First-principles data

- rhombohedral BiScO₃ (space group No. 167): WC formation energy -2.4 eV/atom
- SiO2 (space group P6222), -1.5% biaxial strain in the (11-20) plane: DFT-PBE theoretical band gap 5.5 eV [experiment: unstrained SiO2 (quartz, P3121): band gap = 9.0 eV (approximate)]
- orthorhombic Pb₂ZrTiO₆ (space group No. 25), shear strain of +3.38% between the [100] and [001] directions: DFT (LDA) theoretical smallest direct gap 2.392 eV
- monoclinic Ni₂PtPd (space group No. 12), ε_biax = -3% in the (001) plane: DFT-PBE magnetic moment 0.5 μB/atom
- Bi₃SbTe₆, two-dimensional structure: PBE+D3(BJ) (remark: doubtful) ionization potential 4.4 eV
- rhombohedral NaSc₂FeO₆ (space group No. 148): DFT-PBEsol largest spin moment on one atom 2.296 μB
- GeZrO3 (space group Amm2): PBE+U volume 15 Å³/atom
- orthorhombic Cd₅Al₃ (space group No. 38), ε_biax = -1% in the (001) plane: DFT-PBEsol volume 20 Å³/atom
- B2Te5 (space group I4/m): rev-vdW-DF2 elastic Debye temperature 228.9 K
- orthorhombic TaVO₅ (space group No. 31), ε_biax = +1.6% in the (010) plane: PBE0+D3(BJ) theoretical smallest direct gap 3.995 eV
- orthorhombic Ti₃VSi₄ (space group No. 47), ε_biax = +3% in the (010) plane: MACE-MPA-0 (machine-learned potential) volume 14 Å³/atom
- trigonal ordered InSe₀.₇₅S₀.₂₅ (space group No. 156): PET-MAD-S 1.6+D3(BJ) (machine-learned potential) volume 28 Å³/atom
- hexagonal HfN (space group No. 194): LAK volume 12 Å³/atom [experiment: HfN (Fm-3m): volume = 11.53 Å³/atom (diffraction)]
- InGaAl4As6 (space group C222), +2.4% biaxial strain in the (001) plane: DFT-PBEsol electron effective mass 0.07 m_e
- Hf3Sn (space group Fm-3m): DFT-PBEsol formation energy -0.1 eV/atom
- tetragonal Sr₂ZrSnO₆ (space group No. 123): DFT-PBE (remark: doubtful: it includes the strain energy of another functional's geometry) formation energy -2.9 eV/atom
- orthorhombic TiO₂ (space group No. 62): DFT-PBEsol static dielectric constant 13 [experiment: TiO2 (rutile, P42/mnm): static permittivity = 173 (single crystal, along the principal crystal axis)]
- hexagonal ordered Hf₀.₂₅Zr₀.₇₅N (space group No. 187): RPBE volume 12 Å³/atom
- trigonal In₅GaP₆ (space group No. 157): DFT (r2SCAN) elastic constant C13 36.42 GPa, elastic constant C33 144.5 GPa, elastic constant C44 30.54 GPa, Poisson's ratio (Hill average) 0.279, Vickers hardness (empirical estimate) 5.549 GPa, longitudinal speed of sound in a polycrystal 5.083 km/s
- monoclinic SnSiGe₈C₂ (space group No. 8), ε_biax = +0.8% in the (010) plane: DFT-PBEsol lattice constant a 20.05 Å, lattice constant b 3.779 Å, lattice constant c 6.632 Å, density 5.265 g/cm³, mean distance to the nearest neighbour 2.216 Å, shortest distance from Si to its first shell of neighbours 1.896 Å
- tetragonal Li₂TaNbO₆ (space group No. 123): DFT-PBE (remark: doubtful) electron effective mass 0.42 m_e
- Y2O3 (space group P-3m1), on the lattice of La2O3: DFT-PBEsol lowest optical phonon at the zone centre (negative if imaginary) -71.52 cm⁻¹
- cristobalite-type BPO₄ (space group No. 82), uniaxial strain ε = -0.5% along [110]: hybrid DFT (HSE06) theoretical band gap 9.2 eV
- Sn₃Se₅S, two-dimensional structure, under an in-plane biaxial strain of +2%: DFT-PBEsol (remark: doubtful) ionization potential 6.2 eV
- BC8 Ge: Tersoff (force field) (remark: without LO-TO splitting) highest zone-center phonon 300 cm-1 [experiment: Ge (diamond type, Fd-3m): highest zone-centre phonon = 301 cm⁻¹ (Raman scattering)]
- monoclinic Zr₄Nb₂CN₅ (space group No. 6): DFT-PBE density of states within about 0.4 eV of the Fermi level 0.339 states/eV per atom
- L12 Pd₃Fe: DFT-PBEsol density 11.13 g/cm³, mean distance to the nearest neighbour 2.704 Å, lattice constant a 3.824 Å, mean distance from the Pd site to its 12 nearest neighbours 2.704 Å [experiment: a = 3.852 Å (AuCu3 type, 296 K, ordered, about 12% Pd on Fe sites, neutron powder diffraction)]
- orthorhombic Sn₂BiTaO₆ (space group No. 25): DFT-PBE electron effective mass 0.63 m_e
- trigonal InAsO₄ (space group No. 152): WC (remark: doubtful: it includes the strain energy of another functional's geometry) formation energy -1.3 eV/atom [experiment: InAsO4 (phase not stated): formation enthalpy = -233.8 kcal/mol (298 K)]
- TaMo (space group P4/nmm): optB88-vdW (remark: doubtful: it includes the strain energy of another functional's geometry) formation energy -0.1 eV/atom
- rhombohedral Sn₄C₃Ge (space group No. 160), ε_biax = +0.8% in the (0001) plane: rev-vdW-DF2 volume 19 Å³/atom
- orthorhombic Nb₂O₅ (space group No. 63): CHGNet 0.3.0+D3(BJ) (machine-learned potential) volume 15 Å³/atom [experiment: Nb2O5 (C2/c): volume = 11.91 Å³/atom (diffraction)]